Computed values

a learned potential, at 300 K with vibrations, on a structure that the potential relaxed and DFT didn't gives cubic ZnIn5O8 (F-43m) a volume at room temperature from a machine-learned potential including vibrational effects of 13.31 Å3/atom.
a learned potential, at 300 K with vibrations, on a structure that the potential relaxed and DFT didn't gives trigonal LaAl2Ge2 (P-3m1) a volume at room temperature from a machine-learned potential including vibrational effects of 22.44 Å3/atom. Measurements on LaAl2Ge2 (P-3m1) find a volume of 22.43 Å³/atom (diffraction).
a learned potential, at 300 K with vibrations, on a structure that the potential relaxed and DFT didn't predicts that rhombohedral TiNb2C2 (R-3m) has a volume at room temperature from a machine-learned potential including vibrational effects of 12.45 Å3/atom.
a learned potential, at 300 K with vibrations, on a structure that the potential relaxed and DFT didn't gives tetragonal AgMg2GaTe4 (I-42m) a volume at room temperature from a machine-learned potential including vibrational effects of 31.53 Å3/atom.